First-principles data

According to r2SCAN+SOC, KBiO2 (C2/c) has a r2SCAN gap with SOC of 2.10 eV.

According to r2SCAN+SOC, Cs2PdCl2F4 (I4/mmm) has a r2SCAN gap with SOC of 1.75 eV.

According to r2SCAN+SOC, Ba₃PbBr₈ (I4/mmm, no. 139) has a r2SCAN gap with SOC of 3.28 eV.

At the r2SCAN+SOC level, CsScF₄ (Cmcm, no. 63) shows a r2SCAN gap with SOC of 6.66 eV.

According to r2SCAN+SOC, LuAlO₃ (lutetium orthoaluminate) (P6₃/mmc, no. 194) has a r2SCAN gap with SOC of 4.13 eV.

At the r2SCAN+SOC level, PtSe₂Br₆ (P1̄, no. 2) shows a r2SCAN gap with SOC of 1.49 eV.

According to r2SCAN+SOC, SrLa2Se4 (Fd-3m) has a r2SCAN gap with SOC of 2.65 eV.

According to r2SCAN+SOC, C4H5N2SCl (Cmcm) has a r2SCAN gap with SOC of 2.22 eV.

At the r2SCAN+SOC level, Rb₂NaTlBr₄ (P2/m, no. 10) shows a r2SCAN gap with SOC of 3.68 eV.

According to r2SCAN+SOC, ZnPtF₆ (R3̄, no. 148) has a r2SCAN gap with SOC of 2.60 eV.

At the r2SCAN+SOC level, Zn2(BO3)Br (R-3c) shows a r2SCAN gap with SOC of 3.69 eV.

According to r2SCAN+SOC, NaCuHfS3 (Cmcm) has a r2SCAN gap with SOC of 0.94 eV. When NaCuHfS3 (Pnma) is measured, the band gap is 1.5 eV (powder, diffuse reflectance).

At the r2SCAN+SOC level, YPaN2Te (I4mm) shows a r2SCAN gap with SOC of 1.20 eV.

According to r2SCAN+SOC, Zn₄O₃S (I4̄2m, no. 121) has a r2SCAN gap with SOC of 1.32 eV.

According to r2SCAN+SOC, NaScSi₂O₆ pyroxene has a r2SCAN gap with SOC of 5.64 eV.

At the r2SCAN+SOC level, C₁₀H₂₈Cl₄P₄Si (P1̄, no. 2) shows a r2SCAN gap with SOC of 3.79 eV.

According to r2SCAN+SOC, Ag3I2Cl (P3m1) has a r2SCAN gap with SOC of 1.20 eV.

At the r2SCAN+SOC level, Ca₈P₅Br (I4̄, no. 82) shows a r2SCAN gap with SOC of 2.01 eV.

According to r2SCAN+SOC, Ga₂TeSe₂ (Cc, no. 9) has a r2SCAN gap with SOC of 1.34 eV.

According to r2SCAN+SOC, C₁₁H₁₂Cl₃NO₃ (P1̄, no. 2) has a r2SCAN gap with SOC of 3.91 eV.

At the r2SCAN+SOC level, LiLuNiSn (F4̄3m, no. 216) shows a r2SCAN gap with SOC of 0.47 eV.

According to r2SCAN+SOC, Ba₃Sc₂O₅Se (P4/mmm, no. 123) has a r2SCAN gap with SOC of 2.73 eV.

According to r2SCAN+SOC, Na₃Li₃HgCl₈ (R3̄m, no. 166) has a r2SCAN gap with SOC of 3.02 eV.

At the r2SCAN+SOC level, K₄I₃Cl (Cmmm, no. 65) shows a r2SCAN gap with SOC of 4.20 eV.